Calculated properties

TaZn2(10-13) surface (P6_3/mmc)
functional: r2SCAN
surface energy: 2.22 J/m2

BaTe2O6 (Cmcm)
functional: r2SCAN+rVV10
magnetic moment: 0.00 μB/atom

TiNb2C2 (C2/c)
functional: Meep, on r2SCAN
wire-grid extinction ratio at 365 nm: 30.7 dB
wire-grid transmittance at 365 nm: 65 %

Sc2Nb3Si3 (Amm2)
functional: r2SCAN
resistivity at 300 K of a square wire 8 nm wide in r2SCAN, with any correction for spin-orbit coupling: 61.6 μΩ cm
Drude lifetime of the electrons at 300 K: 16.9 fs
phonon-limited resistivity at 77 K by Ziman's formula in r2SCAN, with any correction for spin-orbit coupling: 8.60 μΩ cm
plasma energy in r2SCAN: 2.02 eV
rise of the phonon-limited resistivity with temperature at 300 K in r2SCAN, with any correction for spin-orbit coupling: 0.383 % per K
ratio of the highest to the lowest resistivity by direction in r2SCAN, with any correction for spin-orbit coupling: 3.08

La2Ni4ZnSi3 (P-4m2)
functional: r2SCAN
magnetic moment: 0.00 μB/atom

VCoGe (F-43m)
functional: r2SCAN
shear modulus: 100 GPa
Young's modulus: 256 GPa

MgSc2Te4 (Fd-3m)
functional: strained cells' levels (r2SCAN, without spin-orbit coupling)
holes' deformation potential: 1.0 eV

CaGaP (Pnma)
functional: r2SCAN
density: 3.59 g/cm³
energy above competing phases: 12 meV/atom
cohesive energy: 3.71 eV/atom
states at Fermi level: 0.05 per eV per atom

K3Nb8O21 (P6_3/mcm)
functional: r2SCAN
calculated band gap: 0.00 eV

Gd2ZrO5 (C2/c)
functional: r2SCAN
largest atomic moment: 6.83 μB
magnetisation: 0.00 T
lead of parallel spins over the best other order: -2 meV per magnetic atom

2H-SnS2 (P-3m1), temperature: 300
functional: HSE06+D3
lattice thermal conductivity along c at 300 K by the Boltzmann equation in HSE06: 3.24 W/(m K)
measured: SnS2 (P-3m1): thermal conductivity = 3.45 W/(m K) (nanostructure, 16 nm, in the basal plane, 295 K, microfabricated thermoelectric measurement platform)

triclinic bismuth orthoniobate
functional: r2SCAN
density: 7.36 g/cm³
energy above competing phases: 7 meV/atom
cohesive energy: 5.62 eV/atom
measured: BiNbO4 (phase not stated): density = 7.297 g/cm³ (from XRD lattice parameters)

ScIrSb (Pnma)
functional: r2SCAN
formation energy: -0.89 eV/atom

Dy3Ni6Ga2 (Im-3m)
functional: r2SCAN+rVV10
remark: 4f moments left out
magnetic moment: 0.00 μB/atom

Sr2Pt3Si5 (Ibam)
functional: r2SCAN, for the best-conducting or the mean polarisation
remark: above a zero of ε1 at 2.92 eV that is too damped to count
energy of the lowest plasmon for the best-conducting or the mean polarisation: 16.50 eV

lutetium orthoarsenate (LuAsO4) (I4_1/a), temperature: 300, grain: 20, mass of: As, mass: 50.9
functional: Boltzmann equation in r2SCAN, with As's mass set to 50.9
mean lattice thermal conductivity in grains of 20 nm at 300 K by the Boltzmann equation in r2SCAN, with one element's mass changed: 3.35 W/(m K)

YCu4Si2 (Cmmm)
functional: r2SCAN
phonon-limited resistivity at 300 K along the best direction: 7.52 μΩ cm

ZrMo7(201) surface (P4/mmm)
functional: r2SCAN
surface energy: 3.00 J/m2

AgCuInGaTe4 (I-4)
functional: Boltzmann equation in r2SCAN+rVV10
share of the lattice thermal conductivity that is tunnelling between modes at 300 K by the Boltzmann equation in r2SCAN: 2.34 %
ratio of the best direction's lattice thermal conductivity to the worst's at 300 K by the Boltzmann equation in r2SCAN: 1.09
lattice thermal conductivity in its worst direction at 300 K by the Boltzmann equation in r2SCAN: 3.35 W/(m K)
mean width of the phonons, as a share of their frequency, at 300 K by the Boltzmann equation in r2SCAN: 1.98 %
mean lattice thermal conductivity at 300 K by the Boltzmann equation in r2SCAN: 3.56 W/(m K)

ScZr2Bi (P4_2/mmc)
functional: r2SCAN
remark: the magnetic order is undecided
largest atomic moment: 0.10 μB
magnetisation: 0.01 T
size of the spin polarisation at Fermi level: 3 %
lead of parallel spins over the best other order: 0.0 meV per magnetic atom

AgCd2GaSe4 (Cm), element: Ag
functional: r2SCAN+rVV10, harmonic
lowest optical phonon at Γ (negative if imaginary) by r2SCAN: 19 cm⁻¹
highest phonon at Γ without the LO shift by r2SCAN: 260 cm⁻¹
lowest phonon among the waves that double the cell (negative if imaginary) by r2SCAN: 16 cm⁻¹
most imaginary phonon (negative, or 0 if there is none) by r2SCAN: 0 cm⁻¹
top of the phonon spectrum by r2SCAN: 274 cm⁻¹
mean phonon frequency by r2SCAN: 128 cm⁻¹

Zr5Ge2Te4 (R-3m)
functional: r2SCAN+D4
formation energy: -0.98 eV/atom

La3Ga5SiO14 (P3)
functional: DD-RSH-CAM with spin-orbit coupling
calculated band gap: 7.01 eV

Ca2Rh3Si (R-3m)
functional: r2SCAN
formation energy: -0.74 eV/atom

CaHgO2 (R-3m)
functional: r2SCANh
calculated least direct gap: 4.09 eV
calculated band gap with spin-orbit coupling: 3.59 eV
density: 6.59 g/cm³
energy above competing phases: -111 meV/atom

Ca5VO6 (C2/m)
functional: r2SCAN
formation energy: -3.03 eV/atom

CdAlSbS (R3m)
functional: r2SCAN+rVV10
lattice thermal conductivity in its best direction at 300 K by the Boltzmann equation in r2SCAN: 10.56 W/(m K)

hafnium triselenide (HfSe3) (P2_1/m), temperature: 300, mass of: Se, mass: 32.1
functional: Boltzmann equation in r2SCAN+rVV10, with Se's mass set to 32.1
share of the lattice thermal conductivity that is tunnelling between modes at 300 K by the Boltzmann equation in r2SCAN, with one element's mass changed: 1.82 %
share of the heat-carrying phonons' scattering that is by four-phonon collisions at 300 K by the Boltzmann equation in r2SCAN, with one element's mass changed: 10.3 %
free path beyond which half of the heat is carried at 300 K by the Boltzmann equation in r2SCAN, with one element's mass changed: 58.3 nm
lattice thermal conductivity along a at 300 K by the Boltzmann equation in r2SCAN, with one element's mass changed: 6.31 W/(m K)
lattice thermal conductivity along b at 300 K by the Boltzmann equation in r2SCAN, with one element's mass changed: 13.22 W/(m K)
lattice thermal conductivity along c at 300 K by the Boltzmann equation in r2SCAN, with one element's mass changed: 1.15 W/(m K)

Sr2Fe3O3Se2 (Pbam)
functional: r2SCAN
formation energy: -1.72 eV/atom

MgNiBr4 (R-3m)
functional: r2SCAN+rVV10
volume: 24.8 Å³/atom

Cd4TeSeS2 (I-42m)
functional: Boltzmann equation in r2SCAN+rVV10
share of the lattice thermal conductivity that is tunnelling between modes at 300 K by the Boltzmann equation in r2SCAN: 2.12 %
ratio of the best direction's lattice thermal conductivity to the worst's at 300 K by the Boltzmann equation in r2SCAN: 1.12
lattice thermal conductivity in its worst direction at 300 K by the Boltzmann equation in r2SCAN: 3.90 W/(m K)
mean width of the phonons, as a share of their frequency, at 300 K by the Boltzmann equation in r2SCAN: 2.15 %
mean lattice thermal conductivity at 300 K by the Boltzmann equation in r2SCAN: 4.21 W/(m K)

Zr2TaC3 (Immm)
functional: r2SCAN
mean ε2 of the transitions between bands from 800 to 2500 nm: 7.9
mean absorption of a small sphere in water from 700 to 1350 nm: 14.0 μm² per μm³
mean absorption of a small sphere in water from 400 to 700 nm: 10.7 μm² per μm³